First-principles data

Boltzmann transport with scattering in proportion to the density of states (r²SCAN's bands fitted to HSE06's, with spin-orbit coupling) run on InGeSe₃ (space group P3̄1m), temperature: 600, bands: hse06, doping: 19 finished: Seebeck coefficient with 10¹⁹ electrons per cm³ at 600 K, with scattering in proportion to the density of states = -109 μV/K, Seebeck coefficient with 10¹⁹ holes per cm³ at 600 K, with scattering in proportion to the density of states = 444 μV/K
r²SCAN run on RhFe₆Si (space group P4/mmm), (210) surface finished: surface energy = 2.39 J/m²
r²SCAN+rVV10 run on Al₄CuCa (space group Cmcm) finished: shear modulus = 58 GPa, Young's modulus = 139 GPa
r²SCAN, for its lowest face run on dolomite-type BaTiB₂O₆ finished: surface energy = 0.64 J/m², ionisation energy of the face = 6.17 eV
HSE06+D3 run on ilmenite-type MgGeO₃ (space group R3̄) finished: volume = 9.4 Å³ per atom [lab value: volume = 9.67 Å³/atom (diffraction)]
an independent-particle absorption spectrum (r²SCAN, shifted to HSE06's gap) run on Mg2SnGeP4 (space group I-4) finished: theoretical height of the onset of absorption above the band gap = 0.30 eV, birefringence at 589 nm = 0.088, refractive index at 589 nm = 3.21
Boltzmann equation in r²SCAN+rVV10 run on Ga₂Sr₃P₄ (space group C2/c) finished: share of the lattice thermal conductivity that is tunnelling between modes at 300 K by the Boltzmann equation in r2SCAN = 6.72 %, ratio of the best direction's lattice thermal conductivity to the worst's at 300 K by the Boltzmann equation in r2SCAN = 1.27, lattice thermal conductivity in its worst direction at 300 K by the Boltzmann equation in r2SCAN = 2.26 W/(m K), mean width of the phonons, as a share of their frequency, at 300 K by the Boltzmann equation in r2SCAN = 1.58 %, mean lattice thermal conductivity at 300 K by the Boltzmann equation in r2SCAN = 2.62 W/(m K)
vdW-DF3-opt2 run on Rh₃Te₂ (space group Cmcm) finished: formation energy = -0.22 eV per atom
the spin-polarised Bethe-Salpeter equation (on G0W0's levels from HSE06) run on YCrB₂O₆ (space group R3̄) finished: energy of the lowest d-d exciton by the Bethe-Salpeter equation = 1.95 eV
r²SCAN+rVV10 run on SnIn₅Sb₃Te (space group P1), (21̄0) surface finished: surface energy = 0.54 J/m²
r²SCAN run on Cu₂KSe₂ (space group I4/mmm) finished: shear modulus = 16 GPa, Young's modulus = 42 GPa
r²SCAN run on GaZnMn₂ (space group P4/mmm) finished: formation energy = -0.19 eV per atom